MnGaGe (P4/nmm) by WC => magnetic moment per atom 0.6 μ_B/atom; vs observed: saturation moment per atom 0.553 μB (Cu2Sb type)
Fe5RuPd4 (Cmmm), -2% (100) biaxial strain by PBEsol => magnetic moment per atom 1.5 μ_B/atom
GdRu2Si2 (I4/mmm) by r2SCAN => magnetic moment per atom 1.4 μ_B/atom; vs observed: saturation moment per atom 1.4 μB (ThCr2Si2-type tetragonal, forced ferromagnetic, single crystal, 5 K, magnetization)
NbFeAs (P-62m) by r2SCAN (remark: not the ground state; doubtful: it relaxed to a cell whose proportions differ from the given one's by over 8%) => magnetic moment per atom 0.8 μ_B/atom
TaMn2Ga (P4/mmm), +2.4% (001) biaxial strain by PBEsol => magnetic moment per atom 0.5 μ_B/atom
schneiderhöhnite (Fe4As5O13) by vdW-DF2 (remark: not the ground state) => magnetic moment per atom 0.9 μ_B/atom
NpIr2 (Fd-3m) by HSE12s => magnetic moment per atom 1.3 μ_B/atom
MnCoNi6 (Pmm2), uniaxial strain ε = +1.5% along [001] by LDA => magnetic moment per atom 1.1 μ_B/atom
RuGaCl6 (R-3), -3% (0001) biaxial strain by PBEsol => magnetic moment per atom 0.1 μ_B/atom
Cu3Au-type MnPt3, UUDD spin arrangement by BEEF-vdW => magnetic moment per atom 0.0 μ_B/atom; vs observed: MnPt3 (Cu3Au type, Pm-3m): saturation moment per atom 1.01 μB (0 K, ordered state)
CaCuCl6 (R-3) by r2SCAN => magnetic moment per atom 0.2 μ_B/atom
Fe5Pt2 (C2/m), cell parameters taken from Fe5Co2 by r2SCAN => magnetic moment per atom 2.1 μ_B/atom
Ni3Pt (P6_3/mmc) by HSE06 => magnetic moment per atom 0.8 μ_B/atom; vs observed: Ni0.75Pt0.25 (alloy): saturation moment per atom 0.44 μB
TaV2MoO6 (R3), (0001) plane strained biaxially by +1.6%, remaining dimensions unchanged by PBEsol+U (remark: doubtful: the cells may differ in a second way, such as a distortion that only some of them made, so their differences needn't come from the stated change) => magnetic moment per atom 0.5 μ_B/atom
UMn2Ge2 (I4/mmm), (001) plane strained biaxially by +3.6%, remaining dimensions unchanged by HLE17 (remark: doubtful) => magnetic moment per atom 0.8 μ_B/atom; vs observed: unstrained UMn2Ge2 (I4/mmm): saturation moment per atom 1.23 μB (single crystal, pulsed-field magnetisation along the easy c axis)
VTe2 (P63mc), at 0.5 GPa by r2SCAN+rVV10 (remark: doubtful) => magnetic moment per atom 0.4 μ_B/atom
AuPdCo6In4 (P3m1) by PBEsol => magnetic moment per atom 0.6 μ_B/atom
Fe7Pt (P4/mmm) by PBEsol => magnetic moment per atom 2.3 μ_B/atom
Fe2Co (P-3m1), -2.4% (0001) biaxial strain by HSE06 => magnetic moment per atom 2.5 μ_B/atom
Mn3Si (P6_3/mmc), 120° spin structure by PBEsol => magnetic moment per atom 0.0 μ_B/atom
CrPt2 (I4/mmm) by LDA => magnetic moment per atom 0.0 μ_B/atom
CoTiCl6 (R-3) by HSE06 => magnetic moment per atom 0.4 μ_B/atom
UCo5Si3 (P4/mmm), +1.5% (001) biaxial strain by PBEsol+SOC => magnetic moment per atom 0.6 μ_B/atom
Fe2Ni3Cu (P4/mmm), -1.5% biaxial strain in the (110) plane by r2SCAN => magnetic moment per atom 1.2 μ_B/atom
FeCoPd4Ni5 (Cm), +1.5% biaxial strain in the (001) plane by PBEsol => magnetic moment per atom 0.9 μ_B/atom
Cu2MnGaSe4 (I-42m) by HSE06 => magnetic moment per atom 0.5 μ_B/atom
CrIr5 (Cmmm), 120° spin spiral by PBEsol => magnetic moment per atom 0.0 μ_B/atom
Mn3Pt (Pm-3m) by PBEsol (remark: not the ground state) => magnetic moment per atom 0.4 μ_B/atom
FeCo3Zn4 (P4/mmm) by OFR2 => magnetic moment per atom 0.8 μ_B/atom
CoNiPt2 (P-6m2), cell parameters taken from CoNiCu2 by LDA => magnetic moment per atom 0.7 μ_B/atom
Ru3AlCo3 (R3m), -3.6% uniaxial strain along [0001] by PBEsol (remark: not the ground state) => magnetic moment per atom 0.6 μ_B/atom
CrRh3 (Pm-3m), uniaxial strain ε = +1.2% along [111] by LAK => magnetic moment per atom 0.4 μ_B/atom